Calculated properties

CaYS2 (R-3m, rhombohedral) / LDA / calculated bandgap: 0.00 eV
Cs2Bi2O5 (P1, triclinic), under uniaxial strain of -1.5% in the [100] direction / evGW0@r2SCAN / calculated bandgap: 3.25 eV
NbMoCN (R3m, rhombohedral), under 5 GPa / HSE06 / calculated bandgap: 0.00 eV
Ti3Nb3Pt2 (Pmm2, orthorhombic) / r2SCAN+D3(BJ)-ATM / calculated bandgap: 0.00 eV
HfCdZn4 (P4/mmm) / N12 / calculated bandgap: 0.00 eV
GeSi3 (P3m1, trigonal), -1.2% (0001) biaxial strain / PBEsol / calculated bandgap: 0.27 eV
LiAgCl2 (I-42d, tetragonal) / TASK / calculated bandgap: 4.37 eV
MgCd3 (Pm-3m), on the lattice of MgIn3 / vdW-DF-cx / calculated bandgap: 0.00 eV [measured: unstrained MgCd3 (DO_19, P63/mmc): band gap = 0 eV (a metal, no gap)]
B4NP3 (P3m1, trigonal) / r2SCAN+rVV10 / calculated bandgap: 0.71 eV
In2Ga3P3Te3 (Pmm2) / SCAN / calculated bandgap: 0.00 eV
TiPdNiIn (F-43m, cubic) / r2SCAN+rVV10 / calculated bandgap: 0.00 eV
cubic perovskite YAlO3 / PBEsol / calculated bandgap: 2.81 eV
LiIBr2 (P63/mmc), +2% uniaxial strain along [1-100], other dimensions held / LAK / calculated bandgap: 1.21 eV
ScGa2AlN4 (Amm2, orthorhombic), under uniaxial strain of +0.75% in the [100] direction / HSE06 / calculated bandgap: 3.62 eV
BeZn3Te4 (P-43m), +1.5% biaxial strain in the (111) plane, other dimensions held / HSE06 / calculated bandgap: 2.50 eV
HfS2 (Fd-3m, cubic) / PBEsol / calculated bandgap: 0.40 eV [measured: HfS2 (hexagonal): band gap = 2.0 eV (indirect)]
Ta2MnVPt4 (Cmmm, orthorhombic) / HSEsol / calculated bandgap: 0.00 eV
Ga4AlP5 (Imm2, orthorhombic), with the lattice vectors of Ga4AlAs5 / r2SCAN0 / calculated bandgap: 2.87 eV
Sn3SiO8 (C2, monoclinic) / PBEsol / calculated bandgap: 2.65 eV
Al7P3As3Sb (R3m, rhombohedral), with the lattice vectors of Ga7P3As3Sb / HSE06 / calculated bandgap: 0.74 eV
Tl3SO4F (P-43m, cubic) / mBJ / calculated bandgap: 3.83 eV
MgZn4S5 (I-4) / B3PW91 / calculated bandgap: 3.88 eV
VRhSb (F-43m, cubic), under 2.5 GPa / SCAN / calculated bandgap: 0.00 eV
Sc2ZnAl3 (R-3m, rhombohedral), +1.5% (0001) biaxial strain / PBEsol / calculated bandgap: 0.00 eV
RbCdClBr2 (P21/m, monoclinic), +0.75% (001) biaxial strain / HSE06 / calculated bandgap: 4.26 eV
CaCo2SiSb (I4mm, tetragonal), -1.2% (001) biaxial strain / HSE06 / calculated bandgap: 0.00 eV
CuBC4N4 (P-43m, cubic), -2.4% (111) biaxial strain / PBEsol+DMFT / calculated bandgap: 5.46 eV
InGa2Al2N5 (R3m, rhombohedral) / evGW0@PBEsol / calculated bandgap: 2.08 eV
Ag2ZnSiS4 (Pc, monoclinic), -1.5% (010) biaxial strain / r2SCAN / calculated bandgap: 2.33 eV [measured: unstrained Ag2ZnSiS4 (Pc): optical gap = 3.28 eV (at an unstated temperature, by diffuse reflectance spectroscopy)]
In3Zn (Pm-3m, cubic) / HISS+SOC / calculated bandgap: 0.00 eV
Mg2AlGa3O8 (R-3m, rhombohedral), +3% [11-20]/[1-100] shear strain / r2SCAN / calculated bandgap: 4.32 eV
Sc3AsS2 (P-3m1, trigonal) / BEEF-vdW / calculated bandgap: 0.00 eV